Simulation summary

Ba3MgO in Pm-3m, +1% biaxial strain in the (001) plane / DFT-LDA / volume: 31.9 Å^3/atom
SrNiRuGe2 in I-4m2, +3% biaxial strain in the (001) plane / r2SCAN meta-GGA / volume: 18.9 Å^3/atom
Co2 Mo1 in Cmcm / DFT (PBEsol) / formation energy from the elements: -0.02 eV atom⁻¹
C1 Ge2 Si5 in I-42m, applied [110]–[001] shear of +2.25% / DFT (PBEsol) / wavenumber of the lowest-lying optical phonon at the Brillouin zone centre (negative if imaginary): 136.0 cm-1
Co1 Fe1 Ga1 V1 in F-43m, (001) biaxial strain, ε = -1.6% / SCAN / net spin moment: 0.25 Bohr magnetons per atom
2H-SiC in P63mc, +1.6% uniaxial strain along [1-100] / PET-OMat-S (machine-learned potential) / E_strained − E_unstrained: 3.896 meV atom⁻¹ / σ (uniaxial, tension positive): 7.351 GPa
L12 Pt3Ag in Pm-3m / LAK / volume: 16.6 Å^3/atom [lab value: volume 14.83 Å³/atom (diffraction)]
barium carbodiimide in R-3m / PET-OMAD-S (machine-learned potential) / formation energy from the elements: -0.84 eV atom⁻¹ [lab value: BaCN2 (phase not stated): formation enthalpy -266.9 kJ/mol, or -0.6916 eV/atom]
ScPtF6 in P-1 / PET-OMat-S (machine-learned potential) / volume: 15.0 Å^3/atom
Al2 Mg2 Se1 Te4 in P-3m1 / vdW-DF2 / calculated direct gap Eg,dir: 0.553 eV
Ra2SrS3 in Immm / LMBJ / calculated bandgap: 3.45 eV
K2 Pd1 Te2 in Immm / PBEsol+DMFT / largest lasting magnetic moment of any d shell in the paramagnetic regime: 0.000 Bohr magnetons / largest instantaneous d-electron local moment: 0.704 Bohr magnetons
Ga1 Ru1 Zr1 in P-62m / DFT (PBEsol) / calculated bandgap: 0.00 eV
ZnSiN2 in R-3m, +0.8% uniaxial strain along [0001] / HSE06@PBE / calculated bandgap: 3.63 eV
Br2 I1 La1 in Cmcm / DFT-LDA (remark: doubtful: it relaxed to a cell whose proportions differ from the given one's by over 8%) / formation energy from the elements: -2.27 eV atom⁻¹
Bi3 Cs1 Mg4 in P4/mmm / DFT (PBEsol) / formation energy from the elements: -0.38 eV atom⁻¹